Calculated properties

1. fcc silver: PBEsol room-temperature resistivity 1.6 micro-ohm cm; vs experiment: resistivity 1.62 μΩ cm (fcc, 293 K)
2. AsAlNSb (R3m): r²SCAN E_form 0.38 eV/atom
3. AlNbC (R3m): optB88-vdW electronic DOS in a window of about ±0.2 eV centered on the Fermi energy 0.203 states/eV per atom, Fermi-surface average of vF 5.526 10⁵ m/s
4. PtCoNiAl3 (P4mm): SevenNet-0 (machine-learned potential) elastic tensor component C44 40.86 GPa, polycrystalline Poisson's ratio ν (Hill average) 0.425, aggregate compressional wave velocity VP 4.915 km s⁻¹, isotropic aggregate VS 1.777 km s⁻¹, ΘD (elastic) 256.5 K
5. galena (lead(II) sulfide) (Fm-3m): PBEsol polycrystalline Poisson's ratio ν (Hill average) 0.270, aggregate compressional wave velocity VP 3.643 km s⁻¹, isotropic aggregate VS 2.043 km s⁻¹, ΘD (elastic) 229.4 K; vs experiment: Poisson's ratio 0.27 (polycrystal), longitudinal speed of sound 3450 m/s (300 K, ultrasonic pulse-echo), transverse speed of sound 1910 m/s, or 1.91 km/s (NaCl type), Debye temperature 229 K (rock salt, 300 K)
6. GaB2P3 (P3m1): PET-MAD-S 1.6 (machine-learned potential) G_VRH 97.25 GPa, isotropic Young's modulus in the Voigt–Reuss–Hill (VRH) scheme 232.2 GPa, elastic tensor component C11 248.1 GPa, elastic tensor component C12 50.11 GPa, elastic tensor component C13 56.47 GPa, elastic tensor component C33 324.8 GPa
7. α-Ti (P63/mmc): PBEsol electronic DOS in a window of about ±0.4 eV centered on the Fermi energy 1.206 states/eV per atom, direction-averaged Drude plasma frequency 3.946 eV, intraband plasma frequency ωp (E ∥ ab) 3.916 eV, ħω_p,c 4.005 eV, ρ0λ averaged over transport directions 11.33 10⁻¹⁶ Ω m², product of resistivity and electron mean free path in the ab plane 12.30 10⁻¹⁶ Ω m²; vs experiment: plasma energy 2.52 eV (Drude fit by eye to infrared optical constants)
8. cubic boron arsenide (F-43m), -1.5% isotropic strain within the (001) plane: PBEsol (remark: without LO-TO splitting) highest phonon wavenumber at q = 0 (without LO–TO splitting) 710 cm^-1; vs experiment: unstrained BAs (zinc blende, F-43m): highest zone-centre phonon 697.7 cm⁻¹ (single crystal, Raman spectroscopy)
9. hexagonal rhenium diboride, P = 16 GPa: PBEsol electronic DOS in a window of about ±0.2 eV centered on the Fermi energy 0.205 states/eV per atom, direction-averaged Drude plasma frequency 6.378 eV, intraband plasma frequency ωp (E ∥ ab) 4.734 eV, ħω_p,c 8.787 eV, ρ0λ averaged over transport directions 10.35 10⁻¹⁶ Ω m², product of resistivity and electron mean free path in the ab plane 16.58 10⁻¹⁶ Ω m²
10. B1 quicklime, under uniaxial strain of +1.6% in the [111] direction, other dimensions fixed: PBEsol avg. NN distance rNN 2.401 Å, distance from calcium to the closest atom in its first coordination shell 2.401 Å, distance from Ca to its farthest first-shell neighbor 2.401 Å
11. PbAs2O6 (P-31m): PBEsol (remark: doubtful; without LO-TO splitting) highest phonon wavenumber at q = 0 (without LO–TO splitting) 713 cm^-1
12. rhodium aluminide (RhAl) (R-3m): PBEsol elastic tensor component C44 104.9 GPa, maximum zone-centre phonon frequency ω_max of the modelled cell 322.8 cm^-1, polycrystalline Poisson's ratio ν (Hill average) 0.279, aggregate compressional wave velocity VP 6.627 km s⁻¹, isotropic aggregate VS 3.667 km s⁻¹, ΘD (elastic) 515.6 K